Compound & Symmetry & System & Method & Remark & Result & observed \\
\hline
ordered Ta$_{0.5}$Nb$_{0.5}$Ru & P4/mmm, tetragonal & - & PET-OMat-S (machine-learned potential) & - & bulk modulus K 225 GPa & - \\
Au$_{3}$Cd$_{2}$ & C2/m, monoclinic & uniaxial strain ∥ [010]: -1% & PBEsol & - & density of states within about 0.2 eV of the Fermi energy 0.270 states/eV per atom; total energy per atom referenced to zero strain 0.023 meV/atom; uniaxial stress (+ tensile, − compressive) 0.038 GPa & - \\
ZnZr$_{2}$ & I4/mmm, tetragonal & - & SevenNet-0 (machine-learned potential) & without LO-TO splitting & highest-frequency Γ mode without LO–TO splitting 152 1/cm & - \\
Cs$_{2}$MnW$_{3}$O$_{12}$ & R-3m, rhombohedral & - & PBE+U & - & cell volume per atom 15.3 A^3/atom & - \\
Ca$_{2}$PbO$_{4}$ & Pbam, orthorhombic & - & r2SCAN+D3(BJ) & - & conduction-band effective mass 0.39 m0 & - \\
CdN$_{2}$ & Pna2$_{1}$, orthorhombic & - & PBEsol & - & crystal density 6.530 g/cc; average nearest-neighbour interatomic distance 1.676 Å; lattice parameter a 8.350 Å; cell length b 4.478 Å; c-axis lattice parameter 3.820 Å; average of the 2 shortest interatomic distances from the N site 1.461 Å & - \\
Sb$_{2}$S$_{3}$ & C2/m, monoclinic & - & PBE+D3 & - & computed smallest direct gap 0.872 eV & Sb2S3 (Pnma): smallest direct gap 1.72 eV (single crystal, direct, optical absorption) \\
LiCd & Fd-3m, cubic & fixed LiAl cell & PET-OMat-S (machine-learned potential) & - & lowest zone-centre optic mode frequency (negative when imaginary) 157.9 1/cm & - \\
TaPbSe$_{2}$ & P-6m2, hexagonal & - & PET-MAD-S 1.6 (machine-learned potential) & - & cell volume per atom 24.8 A^3/atom & volume 23.96 Å³/atom (diffraction) \\
Pb2MgS2Se & P-3m1 & +2% biaxial strain in the (0001) plane & SevenNet-l3i5 (machine-learned potential) & - & total energy per atom referenced to zero strain 4.960 meV/atom; mean biaxial stress (tension positive) 1.566 GPa & - \\
SnGeSSe3 & P3m1 & - & PBE+D3(BJ) & - & cell volume per atom 23.1 A^3/atom & - \\
CdPb5O6 & - & sheet, on the lattice of CdSn5O6 & PBEsol & - & average nearest-neighbour interatomic distance 2.225 Å; thickness between the outermost atoms 2.596 Å; average of the 4 shortest interatomic distances from the Pb site 2.294 Å & - \\
Hf$_{3}$GeO$_{8}$ & Pmm2, orthorhombic & - & PBE & doubtful & harmonic average of the effective mass of holes over crystal directions 1.798 m0 & - \\
Lu$_{2}$Dy$_{2}$Ni$_{2}$C$_{5}$ & Pmm2, orthorhombic & - & PBE & - & cell volume per atom 13.7 A^3/atom & - \\
ordered Zr$_{0.5}$Ti$_{0.5}$O$_{2}$ & I-4m2, tetragonal & uniaxial strain ∥ [110]: -2.4% & PET-OMAD-S (machine-learned potential) & - & cell volume per atom 12.7 A^3/atom & - \\
InAl5N3As3 & P3m1 & at 6 GPa & PBE+D3(BJ) & - & lattice parameter a 3.181 Å; c-axis lattice parameter 20.79 Å; crystal density 4.708 g/cc; average nearest-neighbour interatomic distance 2.058 Å; shortest Al nearest-neighbour distance 1.832 Å; longest Al bond length in the first coordination shell 1.947 Å & - \\
Re4Se3Te5 & Pm, no. 6 & - & rev-vdW-DF2 & - & density of states within about 0.4 eV of the Fermi energy 0.543 states/eV per atom & - \\
SrFe2HfO6 & R3 & - & PBE & - & magnetic moment per atom 0.00 μB per atom & - \\
In4P3As & Cm & - & PET-OMAD-S (machine-learned potential) & without LO-TO splitting & highest-frequency Γ mode without LO–TO splitting 328 1/cm & - \\
MnPb & P2$_{1}$3, cubic & - & PET-OMat-S (machine-learned potential) & - & cell volume per atom 21.4 A^3/atom & - \\
ordered Ge$_{0.25}$Si$_{0.75}$ & Fmm2, orthorhombic & - & PBE & - & cell volume per atom 22.5 A^3/atom & - \\
Mn$_{2}$Fe$_{3}$ & Fmmm, orthorhombic & - & MEAM (force field) & - & Voigt–Reuss–Hill shear modulus 66.81 GPa; Young's modulus (Voigt–Reuss–Hill average) 175.7 GPa & - \\
ordered HgTe$_{0.75}$S$_{0.25}$ & Cmmm, orthorhombic & fixed Pb$_{4}$Te$_{3}$S cell & PBE & - & average nearest-neighbour interatomic distance 2.900 Å; average distance from the Hg site to the atoms in its nearest-neighbour shell 3.090 Å & - \\
Cr3Nb2N5 & R-3m & at 3 GPa & LDA & - & lattice parameter a 3.004 Å; c-axis lattice parameter 34.29 Å; crystal density 7.655 g/cc; average nearest-neighbour interatomic distance 2.036 Å; average of the 6 shortest interatomic distances from the Cr site 2.032 Å & - \\
Ga$_{3}$Te$_{2}$Se & - & freestanding sheet & PBE0@PBE & doubtful & electron affinity χ 3.21 eV & - \\
Sc5GaN6 & C2/m & - & HSE06 & - & computed smallest direct gap 1.497 eV & - \\
CaF$_{2}$ & Fm-3m, cubic & under biaxial strain of +0.5% in the (111) plane & AM05 & - & conduction-band effective mass 0.56 m0 & - \\
wurtzite GaAs & P6$_{3}$mc, hexagonal & under biaxial strain of +2.4% in the (0001) plane & LDA & - & cell volume per atom 23.1 A^3/atom & unstrained GaAs (F-43m): volume 22.59 Å³/atom (diffraction) \\
In$_{2}$AlGaSSe$_{3}$ & P3m1, trigonal & uniaxial strain ∥ [1-100]: -1.6% & PBE+D3(BJ) & - & lattice parameter a 3.792 Å; c-axis lattice parameter 16.41 Å; crystal density 4.788 g/cc; average nearest-neighbour interatomic distance 2.523 Å; shortest Se nearest-neighbour distance 2.465 Å; longest Se bond length in the first coordination shell 2.619 Å & - \\
rock salt InN & Fm-3m, cubic & uniaxial strain ∥ [001]: -1.6% & PBE & - & total energy per atom referenced to zero strain 1.940 meV/atom; uniaxial stress (+ tensile, − compressive) -3.114 GPa & - \\
AgZn & R-3m, rhombohedral & - & LDA & - & enthalpy of formation -0.04 eV atom⁻¹ & AgZn (β-brass (B2), Pm-3m): formation enthalpy -6.27 kJ/mol (298 K) \\
chalcopyrite MgSnAs2 & I-42d & - & PBEsol & - & Debye temperature Θ$_{D}$ from the average sound velocity 243.5 K & - \\